Computed values

formula, space group, case, method, remark, maximum zone-center phonon frequency (no LO-TO splitting) [cm⁻¹], expt.
Cd2TlBO3BrCl, No. 146, -, HSE06 hybrid DFT, without LO-TO splitting, 1262, -
Lu2H2ClI3, No. 156, -, rVV10, without LO-TO splitting, 985, -
Zr2GeC, R-3m, -, DFT (PBEsol), without LO-TO splitting, 565, -
Ge5S2Se3, No. 166, -, DFT-LDA, without LO-TO splitting, 248, -
zinc-blende BeS, F-43m, -, r2SCAN meta-GGA, without LO-TO splitting, 564, -
Al2Se3, R-3, -, DFT (PBEsol), without LO-TO splitting, 393, -
NbLuS4, No. 15, -, DFT (PBEsol), without LO-TO splitting, 430, -
Ag2Sr2SiGe, No. 99, -, PET-MAD-S 1.6 (machine-learned potential), without LO-TO splitting, 222, -
CuLiAuPSe4, No. 82, +1.5% uniaxial deformation along [001], r2SCAN meta-GGA, without LO-TO splitting, 384, -
half-Heusler SnAuSc, -, P = 6 GPa, DFT (PBEsol), without LO-TO splitting, 230, -
NaKRbSb, No. 216, -, DFT (PBEsol), without LO-TO splitting, 126, -
Zn2Hg3Se5, No. 160, -, PET-MAD-S 1.6 (machine-learned potential), without LO-TO splitting, 222, -
GaRuZr, No. 189, -, PET-OMat-S (machine-learned potential), without LO-TO splitting, 267, -
InBNAs, No. 160, -, PET-OMat-S (machine-learned potential), without LO-TO splitting, 918, -
PbGeAs2, No. 122, -, r2SCAN meta-GGA, "doubtful: differences from other cells or methods may come from unequal k-meshes, smearings or other settings; without LO-TO splitting", 268, -
Sn2HfSiO8, Cmmm, -, r2SCAN meta-GGA, without LO-TO splitting, 822, -
Cs5F4I, C2/m, -, r2SCAN+D4, without LO-TO splitting, 207, -
Sc3Co, P63/mmc, on the lattice of Sc3Sn, r2SCAN meta-GGA, "doubtful: the cells may be in different spin or electronic states, so their differences needn't come from the stated change; without LO-TO splitting", 395, -
8H-ZnS, -, "-3.6% biaxial strain parallel to (10-10), zero out-of-plane strain", HISS, without LO-TO splitting, 385, "unstrained ZnS (F-43m): highest zone-centre phonon = 278 cm⁻¹ (at 16 K, by Raman scattering)"
Ga4In2PAs5, No. 25, "uniaxial strain ∥ [001]: -3.6%, transverse dimensions constant", r2SCAN meta-GGA, without LO-TO splitting, 376, -
RuCr4, No. 87, biaxially strained by -1% in the (001) plane, r2SCAN meta-GGA, without LO-TO splitting, 327, -
Mg4KAs3, No. 166, -, HSE06 hybrid DFT, without LO-TO splitting, 352, -
GeSc2Te4, No. 166, -, rVV10, without LO-TO splitting, 232, -
SnInSeS, R3m, -, SevenNet-0 (machine-learned potential), without LO-TO splitting, 195, -
Pb3Mo2Sb, No. 42, lattice fixed to that of Mo2Sn3Sb, r2SCAN meta-GGA, without LO-TO splitting, 223, -
AlMo2, No. 164, -, DFT (PBEsol), without LO-TO splitting, 308, -
K3H2F, No. 71, P = 1.5 GPa, MACE-MPA-0 (machine-learned potential), without LO-TO splitting, 746, -
SnK2BrI3, No. 71, -, DFT (PBEsol), without LO-TO splitting, 118, -
ZnHgMgS3, No. 25, -, r2SCAN meta-GGA, without LO-TO splitting, 387, -
Sn2Ti2Te3SSe4, No. 1, -, DFT (PBEsol), without LO-TO splitting, 407, -
InHg2CsSe4, No. 23, -, r2SCAN meta-GGA, without LO-TO splitting, 242, -
ZrTiNi2Ge4, P4mm, at 10 GPa, HSE06 hybrid DFT, without LO-TO splitting, 300, -